{"compound": "ordered PbSe0.25Te0.75", "space_group": "#123", "system": "-1.5% equibiaxial strain in (110)", "method": "HSE06", "strain perpendicular to the (110) plane [%]": 0.184}
{"compound": "RuCo2Ag", "space_group": "P3m1", "method": "LDA", "total magnetic moment per atom [Bohr magnetons per atom]": 0.76}
{"compound": "CsBrF2", "space_group": "P63/mmc", "method": "PBEsol", "mean atomic volume [Å3/atom]": 30.7}
{"compound": "Mg-Zn-Cu compound Mg4ZnCu3", "space_group": "#123", "method": "LDA", "electronic DOS in a window of about ±0.2 eV centered on the Fermi energy [states/eV per atom]": 0.261}
{"compound": "BaAgZn2", "space_group": "R-3m", "method": "PET-OMAD-S (machine-learned potential)", "mean atomic volume [Å3/atom]": 24.6}
{"compound": "HfVS2Te2", "space_group": "#164", "method": "optB88-vdW", "total magnetic moment per atom [Bohr magnetons per atom]": 0.22}
{"compound": "Cr4N", "space_group": "Cmmm", "system": "at 2.5 GPa", "method": "r2SCAN", "remark": "doubtful", "lowest zone-centre optic mode frequency (negative when imaginary) [cm-1]": -86.99}
{"compound": "TiSTe", "space_group": "P-3m1", "system": "-4.5% biaxial strain in the (0001) plane, other dimensions held", "method": "HSEsol", "computed electronic band gap [eV]": 0.00}
{"compound": "ordered ScSi0.5Ge0.5", "space_group": "#6", "method": "WC", "electronic DOS in a window of about ±0.4 eV centered on the Fermi energy [states/eV per atom]": 0.532}
{"compound": "RbRhS2 (rubidium rhodium sulfide)", "space_group": "#166", "method": "r2SCAN", "lowest zone-centre optic mode frequency (negative when imaginary) [cm-1]": 82.64, "directionally averaged lattice thermal conductivity κL at room temperature [W/m·K]": 9.746, "phonon thermal conductivity κph in the plane normal to c at room temperature [W/m·K]": 12.33, "c-axis lattice thermal conductivity at room temperature [W/m·K]": 4.573, "mean phonon thermal conductivity κph at room temperature, excluding phonon-isotope scattering [W/m·K]": 9.933}
{"compound": "diamond (C)", "system": "-1.2% uniaxial strain parallel to [111]", "method": "r2SCAN", "computed electronic band gap [eV]": 4.32, "experiment": "unstrained C (diamond, Fd-3m): band gap = 5.5 eV"}
{"compound": "CsIrO2 (cesium iridium oxide)", "space_group": "#164", "method": "HSE06", "formation energy per atom [eV per atom]": -0.73}
{"compound": "CdSn2I6 (cadmium tin iodide)", "space_group": "#12", "system": "+1% uniaxial strain parallel to [100]", "method": "rVV10", "E_strain [meV per atom]": 0.162, "σ (uniaxial, tension positive) [GPa]": 0.139}
{"compound": "PbGe2F6", "space_group": "C2/m", "method": "r2SCAN", "electron band mass [m0]": 0.79}
{"compound": "Zr2CN4", "space_group": "#164", "method": "PBEsol", "elastic stiffness constant C13 [GPa]": 115.6, "elastic stiffness constant C33 [GPa]": 319.5, "elastic stiffness constant C44 [GPa]": 14.95, "polycrystalline Poisson's ratio ν (Hill average)": 0.408, "aggregate compressional wave velocity VP [km/s]": 6.673, "polycrystalline transverse sound velocity [km/s]": 2.627}
{"compound": "Ba-Ag-Cu-Bi compound Ba2AgCuBi2", "space_group": "#187", "method": "MACE-MPA-0 (machine-learned potential)", "bulk modulus B [GPa]": 32}
{"compound": "CdSiGeO5", "space_group": "#15", "method": "HSE06", "ρ [g/cm³]": 5.733, "mean nearest-neighbour distance [angstrom]": 1.808, "length of lattice vector a [angstrom]": 6.481, "lattice parameter b [angstrom]": 8.499, "cell parameter along the c axis [angstrom]": 6.760, "∠(a, c) of the conventional cell [degrees]": 114.2}
{"compound": "Hf3VP4 (hafnium vanadium phosphide)", "space_group": "#156", "method": "r²SCAN+rVV10", "total magnetic moment per atom [Bohr magnetons per atom]": 0.20}
{"compound": "CrB-type YSi", "space_group": "#63", "system": "-1.5% uniaxial strain parallel to [010]", "method": "r2SCAN", "electronic DOS in a window of about ±0.2 eV centered on the Fermi energy [states/eV per atom]": 0.473, "average Fermi velocity [10⁵ m/s]": 4.789, "E_strain [meV per atom]": 3.130, "σ (uniaxial, tension positive) [GPa]": -3.127}
{"compound": "NaAlSe2 (sodium aluminum selenide)", "space_group": "#166", "method": "AM05", "remark": "doubtful: it includes the strain energy of another functional's geometry", "formation energy per atom [eV per atom]": -0.98}
{"compound": "Ga2Al2P3Bi", "space_group": "#156", "method": "r²SCAN+SOC", "mean atomic volume [Å3/atom]": 22.9}
{"compound": "ordered Mg0.125Zn0.875S0.75Se0.25", "space_group": "#156", "system": "lattice fixed to that of CdZn7S6Se2", "method": "LDA", "computed smallest valence-to-conduction band gap at the same k-point [eV]": 1.310}
{"compound": "Ba3B2Ti3O12", "space_group": "#189", "system": "under biaxial strain of +1.6% in the (0001) plane, other dimensions fixed", "method": "r2SCAN", "lowest zone-centre optic mode frequency (negative when imaginary) [cm-1]": -168.3, "direction-averaged optical dielectric constant": 4.560, "isotropically averaged refractive index n(λ → ∞)": 2.135, "double refraction (ne − no)": 0.177}
{"compound": "MgMoO4 (magnesium molybdenum oxide)", "space_group": "#63", "method": "r²SCAN+rVV10", "electron band mass [m0]": 3.13}
{"compound": "Tl3AsSe3", "space_group": "#160", "system": "under 1 GPa", "method": "HSE06", "mean atomic volume [Å3/atom]": 29.1, "experiment": "Tl3AsSe3 (R3m) at ambient pressure: volume = 28.50 Å³/atom (diffraction)"}
{"compound": "NaAuF2 (sodium gold fluoride)", "space_group": "#194", "method": "vdW-DF", "remark": "without LO-TO splitting", "ω_max(Γ) [cm-1]": 368}
{"compound": "ordered In0.2Al0.8As0.6P0.4", "space_group": "#44", "method": "PBEsol", "electron band mass [m0]": 0.37}
{"compound": "ordered Mg0.5Hg0.25Zn0.25Te", "space_group": "#25", "system": "+1.6% equibiaxial strain in (100)", "method": "r²SCAN+D3(BJ)", "remark": "doubtful", "direction-averaged optical dielectric constant": 7.073, "isotropically averaged refractive index n(λ → ∞)": 2.659}
{"compound": "ordered In0.4Ga0.4Al0.2Sb", "space_group": "#160", "method": "PBEsol", "remark": "doubtful: two programs disagree under PBEsol", "c-axis lattice thermal conductivity at room temperature [W/m·K]": 8.062}
{"compound": "BaYAuTe3 (barium yttrium gold telluride)", "space_group": "#63", "method": "PBEsol", "mean atomic volume [Å3/atom]": 30.6}
{"compound": "Si2CGe", "space_group": "#115", "system": "under 10 GPa", "method": "vdW-DF-cx", "electronic DOS in a window of about ±0.2 eV centered on the Fermi energy [states/eV per atom]": 0.189, "average Fermi velocity [10⁵ m/s]": 5.093}
{"compound": "A-type Y2O3", "system": "+2.25% uniaxial strain parallel to [1-100]", "method": "r2SCAN", "remark": "without LO-TO splitting", "ω_max(Γ) [cm-1]": 508, "experiment": "unstrained Y2O3 (Ia-3): highest zone-centre phonon = 592 cm⁻¹ (powder, Raman)"}